- OsSe2 (osmium diselenide) (Pnnm, No. 58): PBE0 calculated band gap 1.67 eV
- 2H-silicon: PBEsol calculated smallest direct gap 0.961 eV [experimental value: Si (Fd-3m): smallest direct gap = 3.5 eV (298 K, at zone centre)]
- IrO2 (iridium oxide) (P4_2/mnm, No. 136), under biaxial strain of -1.2% in the (001) plane: PBEsol resistivity from phonons at 300 K (in the basal plane) 6.589 μΩ cm, resistivity from phonons at 300 K (along c) 10.37 μΩ cm, electron-phonon coupling constant λ 0.153, electrons' mean free path at 300 K 17.23 nm [experimental value: unstrained IrO2 (rutile, P42/mnm): resistivity = 28 μΩ cm (single crystal, in the basal plane, 300 K, resistivity), resistivity = 49 μΩ cm (single crystal, along c, 300 K, resistivity)]
- SiTiC (Cmmm, No. 65): PET-MAD-S 1.6 (machine-learned potential) formation energy -0.10 eV per atom
- In2AlSb3 (Imm2, No. 44): PET-OMAD-S (machine-learned potential) volume 32.6 Å³ per atom
- HfWCN (P3m1, No. 156): PBEsol bulk modulus 310 GPa
- CoTi2 (Fm-3m): PBEsol density 5.511 g/cm³, mean distance to the nearest neighbour 2.474 Å, lattice constant a 5.712 Å, mean distance from the Ti site to its 4 nearest neighbours 2.474 Å
- TiTaNb2C4 (I-4m2, No. 119): PET-OMAD-S (machine-learned potential) volume 10.7 Å³ per atom
- CuLaO2 (C2/m): r2SCAN density 5.382 g/cm³, mean distance to the nearest neighbour 1.964 Å, mean distance from La to its 6 nearest neighbours 2.443 Å
- BaAlGeH (P3m1): LDA (VWN) (remark: doubtful) hole mass (harmonic mean over directions) 0.590 m_e
- TiSiC2 (P3m1): LDA calculated smallest direct gap 1.000 eV
- zinc-blende InP (F-43m), -1% uniaxial strain along [111]: GW (G₀W₀@PBE) calculated band gap 1.28 eV [experimental value: unstrained InP (cubic (-43m), F-43m): band gap = 1.35 eV]